DFT results

RbNaLiNiO2 (I-4m2) by PET-OMat-S (machine-learned potential) -> cell volume per atom 16.0 Å³ per atom
D019 WCo3, -1.2% biaxial strain in the (0001) plane by HSEsol -> density of states within about 0.2 eV of the Fermi energy 0.209 states/eV per atom, spin polarization near EF -18.77 %, largest atomic spin magnetic moment 1.103 μB
BaCaMnO4 (Fmm2) by DFT-PBEsol (remark: doubtful: it relaxed to a cell whose proportions differ from the given one's by over 8%) -> net magnetization 0.00 μ_B/atom
HgMnBr6 (C2/m) by PBEsol+DMFT -> maximum long-time d-shell magnetic moment in the paramagnetic phase 3.433 μB, instantaneous d-shell moment (maximum over sites) 3.634 μB
indium vanadate (InVO4) (I4_1/a) by DFT-PBEsol -> cell volume per atom 10.9 Å³ per atom [expt.: InVO4 (Cmcm): volume 13.53 Å³/atom (diffraction)]
In3GaN4 (I-42m) by PET-OMat-S+D3(BJ) (machine-learned potential) -> bulk modulus K 136 GPa
TiNbAlC (P-6m2) by WC -> density of states within about 0.4 eV of the Fermi energy 0.374 states/eV per atom
TiIrCoAl (F-43m) by hybrid DFT (HSE06) -> density of states within about 0.2 eV of the Fermi energy 0.198 states/eV per atom, spin polarization near EF 100 %, largest atomic spin magnetic moment 1.573 μB
RuPd3Pt2Si3 (Amm2) by PET-OMat-S (machine-learned potential) -> formation enthalpy -0.63 eV/atom
W2Co4CuNi (P4/nmm) by MACE-MPA-0 (machine-learned potential) -> frequency of the lowest Γ-point optical mode (negative values denote imaginary frequencies) 73.63 cm^-1
Ba4SiF4 (C2/m) by PET-MAD-S 1.6 (machine-learned potential) -> cell volume per atom 29.4 Å³ per atom
Ta2WB6 (R-3m), +2% uniaxial strain along [11-20], other dimensions held by DFT-PBEsol -> density of states within about 0.2 eV of the Fermi energy 0.391 states/eV per atom, strain energy per atom 6.429 meV atom⁻¹, σ (uniaxial, tension positive) 11.36 GPa